Calculated properties

Compound  Symmetry  Case  Theory  Remark  Result  measured
cubic SrZrO3  Pm-3m  at 3 GPa  rigid-ion Morse (force field)  without LO-TO splitting  highest zone-center phonon 905 cm-1  -
Ca$_{3}$CS  Pm$\bar{3}$m, No. 221  -  rSCAN  -  lowest optical phonon at the zone centre (negative if imaginary) -107.8 cm⁻¹  -
Ge$_{5}$Si$_{7}$  Cm, No. 8  ε$_{biax}$ = -1% in the (001) plane  GFN1-xTB (tight binding)  -  volume 22.7 Å³/atom  -
Co$_{3}$Al$_{5}$  Pm, No. 6  -  GGA-PBEsol  -  volume 12.6 Å³/atom  -
full-Heusler MnFe$_{2}$Si  -  -  GGA-PBE  not the ground state  bulk modulus 239 GPa  -
InGaPSb  Pmm2  -  GGA-PBEsol  -  bulk modulus 58 GPa  -
Pb2MgIrO6  Fm-3m  -  GGA-PBE  -  formation energy -1.26 eV/atom  -
KZn4PO3  P-6m2  -  MACE-MPA-0 (machine-learned potential)  -  lowest optical phonon at the zone centre (negative if imaginary) -38.60 cm⁻¹  -
LuLaTa2O8  P2  -  GGA-PBE  -  electron effective mass 1.84 m_e  -
TiBiFe2O6  R3, no. 146  -3% biaxial strain parallel to (11-20), zero out-of-plane strain  GGA-PBEsol  -  density of states within about 0.2 eV of the Fermi level 0.737 states/eV per atom; largest spin moment on one atom 3.390 μB; mean in-plane stress, positive in tension -10.76 GPa  -
Co3SeSn2O  R3m  -  GGA-PBEsol  -  magnetic moment 0.14 μB/atom  -
Co2Si  Pnma  -  SevenNet-l3i5 (machine-learned potential)  -  volume 10.7 Å³/atom  volume = 10.89 Å³/atom (diffraction)
orthorhombic NiGe  Pnma  +0.8% biaxial strain in the (001) plane  GGA-PBE  -  volume 13.8 Å³/atom  unstrained NiGe (Pnma): volume = 13.40 Å³/atom (diffraction)
Hf$_{2}$Zr$_{2}$SnS$_{10}$  P$\bar{3}$m1, No. 164  ε$_{biax}$ = -0.75% in the (0001) plane  GGA-PBEsol  -  hole mass (harmonic mean over directions) 0.679 m_e  -
NbVN$_{2}$  P$\bar{6}$, No. 174  ε$_{biax}$ = +3% in the (0001) plane  r²SCAN  -  volume 10.2 Å³/atom  -
S  P3221  -  r2SCAN+D3(BJ)  -  lowest optical phonon at the zone centre (negative if imaginary) 20.85 cm⁻¹  -